First-principles data

When In<sub>3</sub>GaSe<sub>3</sub>S in Cm (-1% biaxial strain in the (100) plane) is calculated with r2SCAN0, the computed smallest direct gap is 2.434 eV.
When Sc<sub>3</sub>AlSe<sub>3</sub>S<sub>3</sub> in R3 is calculated with LDA, the computed smallest direct gap is 1.484 eV.
When chalcopyrite CdSnP2 in I-42d (-1.5% biaxial strain in the (001) plane) is calculated with GGA-PBEsol, the computed smallest direct gap is 0.450 eV. Experimentally, unstrained CdSnP2 (I-42d) has a band gap of 1.2 eV.
We ran MS1 on Na<sub>2</sub>FeC<sub>5</sub>N<sub>6</sub>H<sub>4</sub>O<sub>3</sub> in Pnnm (-3% biaxial strain in the (001) plane, other dimensions held) and found that its computed smallest direct gap is 2.547 eV. Measurements on unstrained Na2FeC5N6H4O3 (Pnnm) find an optical gap of 2.45 eV (single crystal, along a, 100 K, polarized absorption).
When Cu<sub>4</sub>ZnCdSn<sub>2</sub>S<sub>8</sub> in C2 is calculated with HSE, the computed smallest direct gap is 1.382 eV.
We ran HSE03 on thortveitite-type Y<sub>2</sub>Si<sub>2</sub>O<sub>7</sub> and found that its computed smallest direct gap is 6.325 eV.
We ran HSE06+D3 on CS2 in P42/mnm (at 4 GPa) and found that its computed smallest direct gap is 3.260 eV.
We ran r2SCAN+D3(BJ) on HfSn<sub>4</sub>S<sub>8</sub>Se<sub>2</sub> in C2/m (+3% biaxial strain in the (001) plane) and found that its computed smallest direct gap is 1.296 eV.
When NaHg<sub>2</sub>GaS<sub>4</sub> in I-42m (on the lattice of AgHg2GaS4) is calculated with HSE, the computed smallest direct gap is 1.918 eV.
When Sr<sub>2</sub>CdZnO<sub>2</sub>Se<sub>2</sub> in P3m1 (on the lattice of Sr2CdZnO2S2) is calculated with LAK, the computed smallest direct gap is 2.534 eV.
We ran LDA+U on Sr2CdZnO2S2 in P3m1 (on the lattice of Ba2CdZnO2S2) and found that its computed smallest direct gap is 1.854 eV.
When C<sub>8</sub>H<sub>32</sub>N<sub>4</sub>O<sub>16</sub>P<sub>4</sub> in I-4 (at 2 GPa) is calculated with PBEsol+D3, the computed smallest direct gap is 5.806 eV.
When Al3GaP4S12Se4 in P1 (+1% biaxial strain in the (001) plane, other dimensions held) is calculated with r²SCAN, the computed smallest direct gap is 2.586 eV.
When Sn<sub>6</sub>H<sub>16</sub>O<sub>4</sub>P<sub>2</sub> in P-1 is calculated with GAM, the computed smallest direct gap is 2.410 eV.
We ran B3PW91 on La2YScO6 in P-6m2 (-3% uniaxial strain along [0001]) and found that its computed smallest direct gap is 3.408 eV.
When Be<sub>2</sub>F<sub>3</sub>I in Cm is calculated with LDA, the computed smallest direct gap is 5.042 eV.